First-principles data

1. L12 TaCo3(111) surface [Pm-3m, cubic], slab thickness = 4.1 Å: GGA-PBEsol vacuum work function 4.86 eV
2. Sc4Ir7Si6 [Im-3m, cubic], neutral vacant Ir site (Va_Ir) (6-fold site), 34 atoms per supercell, pure elements as reference: r²SCAN formation enthalpy 5.72 eV
3. RuCoNi2PtAl5 [Amm2, orthorhombic]: GGA-PBE average distance between Pt and its 14 nearest neighbours 2.761 angstrom
4. Al2PSb(010) surface [Cm, monoclinic], slab thickness = 8.3 Å: LDA theoretical minimum direct band gap 1.175 eV
5. MoReS4 [C2/m, monoclinic], two-dimensional structure, 1 monolayer: rev-vdW-DF2 vacuum work function 4.74 eV
6. GeAsSe, two-dimensional structure: vdW-DF-cx theoretical largest Eg near the Fermi energy 1.911 eV, theoretical energy separation between the highest filled and lowest empty states 1.911 eV
7. niccolite (NiAs), neutral antisite Ni on the As sublattice (Ni_As), 32-atom cell, As-rich growth conditions: GGA-PBE (remark: doubtful: it includes the strain energy of another functional's geometry) formation enthalpy 1.43 eV
8. ScCu2InO4 [P-3m1, trigonal], Zn at the Cu position (Zn_Cu), dopant: Zn, 12.5%: GGA-PBE (remark: doubtful) cell spin magnetic moment 0.114 μB, maximum spin magnetic moment on a single atom 0.018 μB
9. MgZnSe2 [P6_3mc, hexagonal]: GLLB-SC theoretical minimum direct band gap 2.776 eV
10. MgZn2S3 [P3m1, trigonal], biaxially strained by +1% in the (0001) plane ({111} in cubic notation): LDA cell parameter a 3.838 angstrom, c-axis lattice parameter 9.305 angstrom
11. Sr2ZrTiO6 [I4/m], Y substituting for Zr, 1 in 4: GGA-PBEsol energy of substitution 2.96 eV
12. RuAuGe2(100) surface [Pmn2_1, orthorhombic], slab thickness = 3.7 Å: GGA-PBEsol vacuum work function 4.67 eV
13. TaPbS2(11-20) surface [P6_3/mmc, hexagonal], slab thickness = 4.9 Å: GGA-PBE (remark: doubtful: it includes the strain energy of another functional's geometry) surface energy σ 1.01 J/m2
14. BiInS3, Sn at the In position (Sn_In) in a sheet, 1/7 substitution: GGA-PBEsol energy of substitution 0.72 eV
15. HfTi5N6(100) surface [C2/m, monoclinic], slab thickness = 12.9 Å: GGA-PBE surface energy σ 1.53 J/m2
16. β-quartz GeO2 [P6_222, hexagonal]: HSE06 theoretical electronic band gap 4.92 eV; vs lab value: GeO2 (rutile, P42/mnm): band gap = 4.68 eV (10 K, optical absorption)
17. GaAlAsSb(11-20) surface [P3m1, trigonal], slab thickness = 8.5 Å: LDA theoretical minimum direct band gap 1.046 eV
18. BeCdHgSe3(11-20) surface [P3m1, trigonal], slab thickness = 6.1 Å: GGA-PBEsol E_vac − E_VBM 5.72 eV
19. CuPt-ordered Ga2AsSb [R3m], (11-20) surface, 8.5 Å film: revPBE theoretical minimum direct band gap 1.014 eV; vs lab value: bulk GaAs0.5Sb0.5 (alloy, F-43m): band gap = 0.81 eV
20. C54 TiGe2 [Fddd], (001) surface, 8.8 Å film: revPBE (remark: doubtful: it includes the strain energy of another functional's geometry) surface energy σ 1.39 J/m2
21. 1T'-MoTe2: PET-MAD-S 1.6 (machine-learned potential) (remark: doubtful: it includes the strain energy of another functional's geometry) formation energy per atom -0.26 eV/atom; vs lab value: formation enthalpy = -84 kJ/mol, or -0.2902 eV/atom (powder, 298.15 K, quoted from O'Hare and Hope)
22. ScIrSi3 [I4mm], (100) surface, 8.1 Å film: GGA-PBEsol average nearest-neighbor distance 2.413 angstrom, film thickness measured between the outermost atomic centers 6.406 angstrom, shortest interatomic distance 2.257 angstrom
23. TaVC2(110) surface [P4/mmm, tetragonal], slab thickness = 10.8 Å: revPBE+SOC density of electronic states g(E) within roughly 0.2 eV on either side of the Fermi level 0.516 states/eV per atom
24. SnPtSe4 [C2/m, monoclinic]: GGA-PBE density of electronic states g(E) within roughly 0.2 eV on either side of the Fermi level 0.119 states/eV per atom
25. FeCoNi2 [Pmmm, orthorhombic]: GGA-PBE density of electronic states g(E) within roughly 0.2 eV on either side of the Fermi level 0.888 states/eV per atom, mean magnitude of the group velocity on the Fermi surface 2.850 10⁵ m/s, spin polarization ratio near the Fermi energy -63.75 %, maximum spin magnetic moment on a single atom 2.542 μB
26. BiSb3Te6 [Pm]: PBE+D3(BJ) mean interlayer distance 9.943 angstrom
27. WC-type WN(11-20) surface, slab thickness = 7.2 Å: GGA-PBEsol theoretical electronic band gap 0.00 eV
28. TiHfCN [P4/mmm, tetragonal]: PET-OMat-S (machine-learned potential) (remark: without LO-TO splitting) ω_max(Γ) 610 1/cm
29. Hg5S4Se(100) surface [I-4m2, tetragonal], slab thickness = 8.4 Å: WC E_vac − E_VBM 5.53 eV
30. Hf5GaSn3 [P6_3/mcm, hexagonal], Ti at the Hf position (Ti_Hf) (8-fold site), 1/20 substitution: GGA-PBE density of electronic states g(E) within roughly 0.4 eV on either side of the Fermi level 0.559 states/eV per atom
31. LaScTa2O8 [P1], P substituting for O (site 3 of 8), 1 in 16: GGA-PBEsol average distance from the impurity site to the 2 nearest atoms 2.530 angstrom, volumetric strain based on volume per atom -0.339 %
32. Fe3Co(100) surface [Pmma, orthorhombic], slab thickness = 7.9 Å: PET-OMat-S (machine-learned potential) surface energy σ 2.46 J/m2